r²SCAN run on Sc6CoTe2 (space group P-62m) finished: average volume per atom = 21.7 Å3/atom
r²SCAN run on tetragonal AuInNb8 (space group P4mm) finished: average volume per atom = 18.3 Å3/atom
r²SCAN run on tetragonal LiN2Pa (space group I4_1/amd) finished: average volume per atom = 13.9 Å3/atom
GGA-PBEsol run on trigonal Bi3Ca4Sb (space group P3m1) finished: average volume per atom = 32.5 Å3/atom
r²SCAN run on cubic Be2IrPt (space group Fm-3m) finished: average volume per atom = 11.0 Å3/atom
r²SCAN run on Ta3N (space group P6322) finished: average volume per atom = 14.7 Å3/atom
r²SCAN run on tetragonal Al2O6W (space group P4_2/mnm) finished: average volume per atom = 9.6 Å3/atom
r²SCAN run on dinickel orthosilicate spinel finished: average volume per atom = 9.3 Å3/atom [observed: volume = 9.30 Å³/atom (296 K, diffraction)]
r²SCAN run on tetragonal AlBeGaIr5Zn2 (space group P4mm) finished: average volume per atom = 13.0 Å3/atom
GGA-PBEsol run on NiTa3N2 (space group P-6m2) finished: average volume per atom = 12.1 Å3/atom
r²SCAN run on hexagonal C4GaW2Zr3 (space group P6_3/mmc) finished: average volume per atom = 13.1 Å3/atom
r²SCAN run on hexagonal ordered Ta0.5Nb0.5N (space group P-6m2) finished: average volume per atom = 10.8 Å3/atom
r²SCAN run on rubidium-intercalated graphite (RbC8) finished: average volume per atom = 13.3 Å3/atom
r²SCAN run on cubic C2HfTa (space group Fd-3m) finished: average volume per atom = 11.7 Å3/atom
r²SCAN run on orthorhombic La3O12Ti4 (space group Pmm2) finished: average volume per atom = 12.4 Å3/atom
r²SCAN run on BN (space group F-43m) finished: average volume per atom = 5.9 Å3/atom [observed: volume = 5.91 Å³/atom (diffraction)]
r²SCAN run on V2Be3Si (space group P63/mmc) finished: average volume per atom = 10.1 Å3/atom
r²SCAN run on TaPt2Be (space group P4/mmm) finished: average volume per atom = 13.7 Å3/atom
r²SCAN run on ScZrTiOs3 (space group Amm2) finished: average volume per atom = 16.2 Å3/atom
r²SCAN run on YNi2Si2 (space group P4/nmm) finished: average volume per atom = 14.7 Å3/atom [observed: YNi2Si2 (I4/mmm): volume = 14.97 Å³/atom (diffraction)]
r²SCAN run on monoclinic GaN3TiZn (space group Cc) finished: average volume per atom = 11.8 Å3/atom
r²SCAN run on BiGaGe10O24 (space group Cmm2) finished: average volume per atom = 9.7 Å3/atom
r²SCAN run on tetragonal BeGeN2 (space group P4_12_12) finished: average volume per atom = 9.6 Å3/atom
r²SCAN run on rhombohedral LaAlO3 (space group R-3c) finished: average volume per atom = 10.9 Å3/atom [observed: volume = 10.85 Å³/atom (diffraction)]
r²SCAN run on orthorhombic AsCd2F2SbSr2 (space group Pmma) finished: average volume per atom = 22.5 Å3/atom
r2SCAN+rVV10 run on monoclinic InSSe (space group P2_1/c) finished: average volume per atom = 25.8 Å3/atom
r²SCAN run on cubic Hf3InO (space group Pm-3m) finished: average volume per atom = 17.7 Å3/atom
GGA-PBEsol run on tetragonal BeCo2Ta (space group P4/mmm) finished: average volume per atom = 11.2 Å3/atom
r²SCAN run on SrAlSiN3 (space group Cc) finished: average volume per atom = 12.2 Å3/atom
r²SCAN run on trigonal BaCaK2Nb2O8 (space group P-3m1) finished: average volume per atom = 17.2 Å3/atom
r2SCAN+rVV10 run on TlGa3O6 (space group Pna21) finished: average volume per atom = 11.2 Å3/atom
r²SCAN run on orthorhombic InPt4Sn (space group Amm2) finished: average volume per atom = 16.9 Å3/atom